Computed values

compound & space group & system & functional & remark & result & experimental value \\
\hline
Au & I4/mmm & (001) surface, 8.6 Å film & DFT-LDA & - & work function 5.3 eV & Au (fcc, Fm-3m): work function = 5.47 eV (single crystal, (001) face) \\
WHfS2Se2 & No. 156 & - & rVV10 & - & density of states within about 0.4 eV of the Fermi level 0.192 states/eV per atom & - \\
Nb3Ta2N5 & No. 187 & neutral vacancy on the N sublattice (VN) (next to 6 Ta), 40-atom cell & DFT (PBEsol) & - & mean outward shift of the defect site's first shell of neighbours 0.009 Å; largest shift of a host atom 0.019 Å & - \\
rock-salt RbI & - & substitutional Br on the I site (BrI), 1 in 16 & DFT (PBE) & - & substitution energy -0.4 eV & - \\
TaTe2 & P63/mmc & sheet, 1 layer & PBE+D3(BJ) & - & cleavage energy 0.7 J/m2 & - \\
Na2Li2Ba3SrH12 & P-4m2 & neutral Li-on-Na antisite, 40-atom cell & HSE06@PBE & - & calculated widest gap near the Fermi level 2.794 eV; calculated gap between filled and empty levels 2.794 eV & - \\
Ge3Si3N8 & No. 5 & substitutional Sb on the Ge site (SbGe) (site 1 of 2), 1 in 6 & r2SCAN meta-GGA & - & lattice constant a 9.401 Å; lattice constant b 6.714 Å; lattice constant c 6.598 Å; mean distance from the doped site to its 4 nearest neighbours 2.084 Å; change in volume per atom 3.594 % & - \\
rutile (TiO2) & - & substitutional Ag on the Ti site (AgTi), 1 in 16 & HSE06 hybrid DFT & - & calculated widest gap near the Fermi level 1.517 eV; calculated gap between filled and empty levels 1.319 eV; net spin moment of the cell 1 μB; largest spin moment on one atom 0.371 μB & undoped TiO2 (rutile, P42/mnm): band gap = 3.05 eV \\
Sn2Ge6S3Se5 & - & freestanding sheet & DFT (PBE) & - & hole mass (harmonic mean over directions) 0.360 m_e & - \\
C40 Sn2Hf & - & - & DFT (PBEsol) & - & lattice constant a 5.467 Å; lattice constant c 7.581 Å; density 10.56 g/cm³; mean distance to the nearest neighbour 2.977 Å; shortest distance between two atoms 2.977 Å & a = 5.482, c = 7.611 Å (powder) \\
SiGe & R-3m & C substituting for Ge, 1 in 14 & r2SCAN meta-GGA & - & substitution energy 1.5 eV & - \\
Al2Ta3Ti3C4 & No. 156 & substitutional Hf on the Ti site (HfTi) (site 3 of 3), 1 in 12 & r2SCAN meta-GGA & - & density of states within about 0.4 eV of the Fermi level 0.326 states/eV per atom & - \\
Mg2CdZnTe4 & P3m1 & Sb substituting for Cd, 1 in 4 & DFT (PBEsol) & doubtful: the moment doesn't fit the electron count, so bands are partly filled on this k-mesh & net spin moment of the cell 0.770 μB; largest spin moment on one atom 0.202 μB & - \\
Ni3Fe2 (100) & No. 12 & 3.6 Å film & DFT (PBE) & - & work function 4.5 eV & - \\
Zr2Hf2S4TeSe3 & - & freestanding sheet & DFT (PBEsol) & - & ionization potential 5.5 eV & - \\
diamond cubic Sn & - & substitutional As impurity (AsSn), 1 in 32 & DFT (PBE) & doubtful & substitution energy 0.3 eV & - \\